{"formula": "In4Al2B2Sb7As", "sg": "Amm2, No. 38", "xc": "LDA", "E_f [eV/atom]": 0.10}
{"formula": "NbSiAs", "sg": "P4/nmm, No. 129", "xc": "PBE", "electronic density of states near the Fermi level (within about 0.2 eV) [states/eV per atom]": 0.193}
{"formula": "Ti4C3N", "sg": "Pm-3m, No. 221", "case": "fluorine atom occupying a nitrogen lattice site, 1/4 substitution", "xc": "r2SCAN", "substitutional energy [eV]": -1.15}
{"formula": "Hg2Zn2S3Se", "sg": "P3m1, No. 156", "xc": "PBEsol", "a [Å]": 3.987, "c-axis lattice parameter [Å]": 13.36}
{"formula": "Ga2Te3", "sg": "R-3m", "case": "(11-20) surface, 8.1 Å film", "xc": "RPBE", "remark": "doubtful: it includes the strain energy of another functional's geometry", "γ_surf [J/m^2]": -0.21}
{"formula": "indium scandium nitride InSc3N4", "sg": "Pmm2, No. 25", "case": "neutral nitrogen monovacancy (site 3 of 4), 32 atoms/cell", "xc": "r2SCAN", "remark": "doubtful", "calculated largest spacing between adjacent energy levels near the Fermi level [eV]": 1.119}
{"formula": "tungsten molybdenum sulfide WMoS4", "sg": "P-6m2, No. 187", "case": "antimony atom occupying a molybdenum lattice site, -3% (0001) epitaxial strain, dopant fraction 1/4", "xc": "LDA", "remark": "doubtful", "net spin magnetization integrated over the cell [Bohr magnetons]": 0.276, "highest spin moment of any atom [Bohr magnetons]": 0.053}
{"formula": "SnGe2STe2(010) surface", "sg": "Cm, No. 8", "case": "4.2 Å thick film", "xc": "WC", "remark": "doubtful: it includes the strain energy of another functional's geometry", "γ_surf [J/m^2]": 0.32}
{"formula": "ZrTiO4 (zirconium titanate)", "sg": "Pmma, No. 51", "case": "(100) facet, 5.8 Å thick film", "xc": "HSE06", "calculated bandgap [eV]": 3.80, "observed": "bulk ZrTiO4 (alloy, Pbcn): band gap = 3.65 eV (diffuse reflectance at room temperature)"}
{"formula": "SrCu2Ga", "sg": "R-3m", "xc": "PBEsol", "atomic volume [Å3/atom]": 20.5, "observed": "volume = 20.96 Å³/atom (diffraction)"}
{"formula": "Nb2W2SSe7", "sg": "Pm", "xc": "PBE+D3(BJ)", "a [Å]": 5.766, "unit cell dimension b [Å]": 3.330, "c-axis lattice parameter [Å]": 12.61}
{"formula": "NiAl2 intermetallic", "sg": "P-3m1, No. 164", "case": "cadmium atom occupying an aluminum lattice site, 12.5% Cd-doped", "xc": "WC", "electronic density of states near the Fermi level (within about 0.4 eV) [states/eV per atom]": 0.449}
{"formula": "Ge (germanium)", "sg": "Cmcm, No. 63", "xc": "HSE06", "remark": "doubtful: the step to a band edge, which was taken from another method's bands, may not hold here", "calculated bandgap [eV]": 0.00}
{"formula": "RuGeS(100) surface", "sg": "Pmn2_1, No. 31", "case": "7.4 Å thick film", "xc": "PBE0@PBE", "electron affinity (EA) [eV]": 4.43}
{"formula": "tungsten titanium carbide WTi3C4", "sg": "R-3m, No. 166", "case": "(11-20) facet, 4.6 Å thick film", "xc": "PBEsol", "γ_surf [J/m^2]": 3.77}
{"formula": "ThCr2Si2-type LaPd2As2(100) surface", "case": "8.5 Å thick film", "xc": "r2SCAN+SOC", "remark": "doubtful", "electronic density of states near the Fermi level (within about 0.2 eV) [states/eV per atom]": 0.476}
{"formula": "Y3ICl2", "case": "two-dimensional crystal", "xc": "PBEsol", "E_f [eV/atom]": -1.39}
{"formula": "A-type scandia(0001) surface", "case": "5.5 Å thick film", "xc": "PBE", "electron affinity (EA) [eV]": 3.07}
{"formula": "Hg2SeTe(11-20) surface", "sg": "P3m1, No. 156", "case": "4.5 Å thick film", "xc": "PBEsol", "γ_surf [J/m^2]": 0.11}
{"formula": "Au (gold)", "sg": "I4/mmm, No. 139", "case": "(001) facet, 7.2 Å thick film", "xc": "PBEsol", "workfunction [eV]": 5.00, "observed": "Au (fcc, Fm-3m): work function = 5.47 eV (single crystal, (001) face)"}
{"formula": "Zn2SSe", "sg": "P3m1, No. 156", "xc": "PBE", "E_f [eV/atom]": -0.74}
{"formula": "copper indium aluminum oxide Cu2InAlO4", "sg": "P-3m1, No. 164", "case": "(10-10) facet, 5.3 Å thick film", "xc": "r2SCAN", "calculated bandgap [eV]": 0.88}
{"formula": "NiZnInBi intermetallic", "sg": "P3m1, No. 156", "case": "(11-20) facet, 6.4 Å thick film", "xc": "PBEsol", "electronic density of states near the Fermi level (within about 0.2 eV) [states/eV per atom]": 0.650}
{"formula": "WGeSi", "sg": "I4mm", "xc": "PBEsol", "electronic density of states near the Fermi level (within about 0.2 eV) [states/eV per atom]": 0.161, "Fermi velocity averaged over the Fermi surface [10⁵ m/s]": 4.928}